{"formula": "Ti3Au3Zn3Al2Ga", "sg": "P-1, No. 2", "xc": "HSE", "D(E) averaged from about 0.4 eV below to about 0.4 eV above EF [states/eV per atom]": 0.445}
{"formula": "CdHg2Zn2Se5", "sg": "R3m, No. 160", "xc": "r²SCAN", "V/N [Å³ per atom]": 26.6}
{"formula": "C6H8Br4Hg2N2", "sg": "P-1, No. 2", "xc": "r2SCAN+D3(BJ)", "bulk modulus B [GPa]": 12}
{"formula": "Fe3Sn2", "sg": "R-3m", "xc": "r²SCAN", "net magnetization [μ_B/atom]": 1.38, "experiment": "net moment 1.26 μB/atom (roughly, at 5 K, by magnetometry, on a single crystal)"}
{"formula": "Ni3PO7", "sg": "R3m, No. 160", "xc": "vdW-DF2", "remark": "not the ground state; doubtful", "D(E) averaged from about 0.4 eV below to about 0.4 eV above EF [states/eV per atom]": 0.627}
{"formula": "2H-GaP", "case": "at 2 GPa", "xc": "SCAN+rVV10", "calculated direct band gap [eV]": 1.715, "experiment": "GaP (P63mc): band gap 2.19 eV (nanostructure, film, 10 K, photoluminescence excitation)"}
{"formula": "Ba3ZnAs2O", "sg": "P4/mmm, No. 123", "case": "at 2 GPa", "xc": "mTASK", "mh* (harmonic average over directions) [m₀]": 0.400, "median ħω of optical transitions [eV]": 6.035}
{"formula": "La2Pd2Cu", "sg": "C2/m, No. 12", "xc": "HSE", "E_f [eV atom⁻¹]": -0.75}
{"formula": "Ti4Ir2Si3Ge", "sg": "Imma, No. 74", "xc": "HSE", "calculated VBM–CBM gap [eV]": 0.00}
{"formula": "PbAu2SiSe4", "sg": "I222", "case": "on the lattice of BaAu2SiSe4", "xc": "MS0", "electron effective mass [m₀]": 0.54}
{"formula": "Sr2FeWSe6", "sg": "Fm-3m, No. 225", "xc": "DFT-LDA", "calculated VBM–CBM gap [eV]": 0.00}
{"formula": "AgSbS2", "sg": "R-3m, No. 166", "xc": "PET-OMat-S (machine-learned potential)", "V/N [Å³ per atom]": 21.5, "experiment": "AgSbS2 (C2/c): volume 23.17 Å³/atom (diffraction)"}